First-principles data

## Ba$_{2}$F$_{2}$BrI (space group P4mm, tetragonal), sulfur incorporated on the bromine sublattice, 1 in 4
r2SCAN meta-GGA results
calculated max. energy gap near E$_{F}$: 3.320 eV
calculated energy gap between occupied and unoccupied states: 1.181 eV

## hexagonal BaTiO$_{3}$ (space group P6$_{3}$/mmc, hexagonal), ruthenium incorporated on the titanium sublattice (site 1 of 2), 1 in 6
N12-SX results
remark: doubtful
calculated max. energy gap near E$_{F}$: 1.120 eV
measured: undoped BaTiO3 (P4mm): band gap 3.4 eV

## ordered BeSn$_{0.5}$Si$_{0.5}$As$_{2}$ (space group I$\bar{4}$, tetragonal)
HSE06 hybrid DFT results
calculated max. energy gap near E$_{F}$: 1.314 eV
calculated energy gap between occupied and unoccupied states: 1.314 eV

## KHS (space group R3m, rhombohedral)
HSE06 hybrid DFT results
calculated max. energy gap near E$_{F}$: 4.505 eV
calculated energy gap between occupied and unoccupied states: 4.505 eV

## ordered Sr$_{0.75}$Ca$_{0.25}$SnO$_{3}$ (space group Pm, monoclinic), neutral oxygen vacancy (site 3 of 8), 40-atom cell
DFT (PBEsol) results
remark: doubtful
calculated max. energy gap near E$_{F}$: 1.127 eV

## LaFeAl2O6 (space group R3), F substituting for O (site 1 of 2), 4.17% F
DSH results
remark: not the ground state; doubtful
calculated max. energy gap near E$_{F}$: 3.195 eV

## Al5As2Sb3 (space group Cm)
DD-PBE0 results
calculated max. energy gap near E$_{F}$: 1.520 eV
calculated energy gap between occupied and unoccupied states: 1.520 eV

## ordered ZnS$_{0.25}$Te$_{0.75}$ (space group Amm2, orthorhombic), neutral tellurium on the zinc site (next to 1 S and 3 Te), 32-atom cell
DD-RSH-CAM results
calculated max. energy gap near E$_{F}$: 1.531 eV
calculated energy gap between occupied and unoccupied states: 1.531 eV

## LaInOSe$_{2}$ (space group Aem2, orthorhombic)
HSE06 hybrid DFT results
calculated max. energy gap near E$_{F}$: 1.845 eV
calculated energy gap between occupied and unoccupied states: 1.845 eV

## ordered In$_{0.125}$Ga$_{0.375}$Al$_{0.5}$P (space group P1, triclinic)
TASK results
calculated max. energy gap near E$_{F}$: 2.362 eV
calculated energy gap between occupied and unoccupied states: 2.362 eV

## wurtz-kesterite Ag$_{2}$FeSiS$_{4}$, indium incorporated on the silicon sublattice, 1 in 4
PBE0 results
remark: doubtful
calculated max. energy gap near E$_{F}$: 2.204 eV

## ordered InSe$_{0.75}$S$_{0.25}$ (space group Imm2, orthorhombic), neutral sulfur on the selenium site (site 1 of 3), 32-atom cell
HISS results
calculated max. energy gap near E$_{F}$: 1.605 eV
calculated energy gap between occupied and unoccupied states: 1.605 eV

## Fr2TlAlF6 (space group Fm-3m), Zn substituting for Al, 1 in 4
r2SCAN meta-GGA results
calculated max. energy gap near E$_{F}$: 5.215 eV
calculated energy gap between occupied and unoccupied states: 0.000 eV

## La$_{3}$MnGaSe$_{7}$ (space group P6$_{3}$, hexagonal), neutral selenium vacancy (site 2 of 3), 24-atom cell
HSE03 results
remark: not the ground state
calculated max. energy gap near E$_{F}$: 1.922 eV
calculated energy gap between occupied and unoccupied states: 1.922 eV
total spin magnetic moment of the cell: 10 μB
maximum local spin moment: 4.519 μB

## BaZrWN$_{4}$ (space group P2$_{1}$/m, monoclinic)
DD-RSH-CAM results
calculated max. energy gap near E$_{F}$: 3.305 eV
calculated energy gap between occupied and unoccupied states: 3.305 eV

## open-framework Si (Si24), molybdenum substitutional (site 3 of 3), 1 in 36
WC results
calculated max. energy gap near E$_{F}$: 0.225 eV
calculated energy gap between occupied and unoccupied states: 0.225 eV
measured: undoped Si (Cmcm): band gap 1.29 eV (powder, optical absorption edge)

## Ga$_{7}$P$_{6}$As (space group R3, rhombohedral), antimony incorporated on the phosphorus sublattice (site 1 of 2), 1 in 12
HSE06 hybrid DFT results
calculated max. energy gap near E$_{F}$: 2.111 eV
calculated energy gap between occupied and unoccupied states: 2.111 eV

## elpasolite Cs$_{2}$NaInBr$_{6}$
HSE06 hybrid DFT results
calculated max. energy gap near E$_{F}$: 3.070 eV
calculated energy gap between occupied and unoccupied states: 3.070 eV

## Ga$_{6}$P$_{5}$Sb (space group Cm, monoclinic)
PBEsol+D3(BJ) results
calculated max. energy gap near E$_{F}$: 0.525 eV
calculated energy gap between occupied and unoccupied states: 0.525 eV

## MgCdZn4O6 (space group P3), Al substituting for Zn (site 1 of 2), 1 in 12
optB88-vdW results
calculated max. energy gap near E$_{F}$: 1.044 eV
calculated energy gap between occupied and unoccupied states: 0.000 eV

## SrYCuS$_{3}$ (space group Cmcm, orthorhombic), neutral copper vacancy, 36-atom cell
r2SCAN meta-GGA results
calculated max. energy gap near E$_{F}$: 1.709 eV
calculated energy gap between occupied and unoccupied states: 0.000 eV

## La$_{2}$YScO$_{6}$ (space group R3, rhombohedral), barium incorporated on the lanthanum sublattice (site 2 of 2), 1 in 6
optPBE-vdW results
calculated max. energy gap near E$_{F}$: 3.908 eV
calculated energy gap between occupied and unoccupied states: 0.000 eV

## enargite-type Cu$_{3}$PS$_{4}$
HSE06 hybrid DFT results
calculated max. energy gap near E$_{F}$: 2.468 eV
calculated energy gap between occupied and unoccupied states: 2.468 eV

## rhombohedral Na2AgTlCl6 (space group R3)
DFT (PBEsol) results
calculated max. energy gap near E$_{F}$: 2.403 eV
calculated energy gap between occupied and unoccupied states: 0.641 eV

## Ca$_{5}$MnSe$_{6}$ (space group C2/m, monoclinic)
HSE06 hybrid DFT results
calculated max. energy gap near E$_{F}$: 2.821 eV
calculated energy gap between occupied and unoccupied states: 2.821 eV
maximum local spin moment: 4.696 μB

## K5PdO2I (space group P4/mmm), Ca substituting for K (14-fold site), 1 in 20
MS1 results
calculated max. energy gap near E$_{F}$: 0.806 eV
calculated energy gap between occupied and unoccupied states: 0.000 eV

## AgInSe$_{2}$O$_{8}$ (space group C2/m, monoclinic)
r2SCAN meta-GGA results
calculated max. energy gap near E$_{F}$: 1.500 eV
calculated energy gap between occupied and unoccupied states: 1.500 eV

## BeCdSe$_{2}$ (space group P$\bar{4}$m2, tetragonal)
HSE06 hybrid DFT results
calculated max. energy gap near E$_{F}$: 2.475 eV
calculated energy gap between occupied and unoccupied states: 2.475 eV

## RbSnCl$_{3}$ (space group R$\bar{3}$, rhombohedral)
r2SCAN+D3(BJ) results
calculated max. energy gap near E$_{F}$: 4.032 eV
calculated energy gap between occupied and unoccupied states: 4.032 eV

## CdZn5Te6 (space group P3m1), neutral Zn interstitial, 36-atom cell
DD-RSH-CAM results
calculated max. energy gap near E$_{F}$: 1.437 eV
calculated energy gap between occupied and unoccupied states: 1.437 eV

## BaSr$_{2}$ZnF$_{8}$ (space group P2/m, monoclinic), neutral fluorine vacancy (3-fold site), 36-atom cell
r2SCAN meta-GGA results
calculated max. energy gap near E$_{F}$: 3.804 eV
calculated energy gap between occupied and unoccupied states: 1.001 eV

## Ga$_{5}$AlN$_{5}$P (space group Cm, monoclinic), carbon incorporated on the nitrogen sublattice (site 4 of 5), 10% C
PBEsol+D3(BJ) results
calculated max. energy gap near E$_{F}$: 0.323 eV
calculated energy gap between occupied and unoccupied states: 0.000 eV